Simulation summary

Compound & Symmetry & System & Method & Volume [Å³/atom] & measured \\
\hline
TiMoC & I41md & - & GGA-PBEsol & 12.6 & - \\
rock-salt lithium bromide & Fm-3m, No. 225 & - & LDA & 18.8 & volume 20.81 Å³/atom (diffraction) \\
NaCl-type sodium hydride & - & - & GGA-PBE & 14.1 & volume 14.53 Å³/atom (diffraction) \\
Sc$_{2}$GaC$_{2}$ & I4/mmm, No. 139 & - & r²SCAN & 13.7 & - \\
B2 BePd & - & - & optB86b-vdW & 11.2 & volume 11.13 Å³/atom (diffraction) \\
Heusler ZrNi$_{2}$Al & - & - & GGA-PBEsol & 13.9 & - \\
macedonite (lead titanium oxide) & - & - & r²SCAN & 12.9 & volume 12.62 Å³/atom (298 K, diffraction) \\
cubic aluminium phosphide & - & +1% (001) biaxial strain & PET-MAD-S 1.6 (machine-learned potential) & 20.7 & - \\
BN & F-43m & +1.2% uniaxial strain along [110] & LDA & 5.8 & unstrained BN (F-43m): volume 5.91 Å³/atom (diffraction) \\
SnSiGe2 & P-4m2 & - & LDA & 24.1 & - \\
Ti$_{2}$Cd & I4/mmm, No. 139 & +0.8% (001) biaxial strain & r²SCAN & 18.3 & unstrained Ti2Cd (I4/mmm): volume 18.36 Å³/atom (diffraction) \\
antiperovskite Sr$_{3}$NSb & Pm-3m, No. 221 & P = 1 GPa & rev-vdW-DF2 & 27.6 & - \\